First-principles data

Q: What does LDA give for a (010) slab of Zn<sub>3</sub>Se<sub>2</sub>Te (Cc) (12.3 Å thick film)?
A: The conduction band minimum below the vacuum level is 4.08 eV.

Q: What does HSE06 give for a 2D slab of Ge<sub>8</sub>SeS<sub>3</sub>Te<sub>4</sub> (remark: doubtful)?
A: The conduction band minimum below the vacuum level is 3.37 eV.

Task: estimate the LDA result for a 2D slab of ordered GaTe<sub>0.375</sub>Se<sub>0.625</sub> (Cm) (1 ML) (remark: doubtful).
Answer: conduction band minimum below the vacuum level 4.27 eV

Q: What does r2SCAN give for a (001) slab of tolovkite (IrSbS) (9.0 Å thick film)?
A: The conduction band minimum below the vacuum level is 4.62 eV.

Q: What does rSCAN give for a (110) slab of Cs<sub>2</sub>SrSn<sub>2</sub>S<sub>4</sub> (C2/m) (7.9 Å thick film)?
A: The conduction band minimum below the vacuum level is 2.34 eV.

Task: estimate the r2SCAN result for a (100) slab of AgCuHgSiS<sub>4</sub> (I-4) (5.5 Å thick film).
Answer: conduction band minimum below the vacuum level 4.67 eV

Task: estimate the PBEsol result for a (010) slab of Ba<sub>2</sub>ThAg<sub>2</sub>Se<sub>5</sub> (C2/m) (8.7 Å thick film).
Answer: conduction band minimum below the vacuum level 3.32 eV

Q: What does HSE06 give for a (100) slab of RbLiSe (P4/nmm) (20.5 Å thick film)?
A: The conduction band minimum below the vacuum level is 1.54 eV.

As measured, ZrSe2 (P-3m1) has an electron affinity of 5.02 eV ((001) face, photoemission threshold minus known band gap).
Task: estimate the r2SCAN result for a (100) slab of ZrSe<sub>2</sub> (Pca2<sub>1</sub>) (13.3 Å thick film).
Answer: conduction band minimum below the vacuum level 3.22 eV

Q: What does HSE06 give for the (010) surface of In3GaPAs3 (Cm) (10.5 Å film)?
A: The conduction band minimum below the vacuum level is 3.87 eV.

Task: estimate the AM05 result for a (11-20) slab of SrHOCl (P6<sub>3</sub>mc) (10.3 Å thick film).
Answer: conduction band minimum below the vacuum level 0.80 eV

In the lab, SnO2 (rutile, P42/mnm) shows an electron affinity of 4.5 eV (approximate, from conduction band minimum versus vacuum).
Q: What does HSE06@PBE give for a 2D slab of SnO<sub>2</sub> (P-3m1) (1 ML)?
A: The conduction band minimum below the vacuum level is 5.24 eV.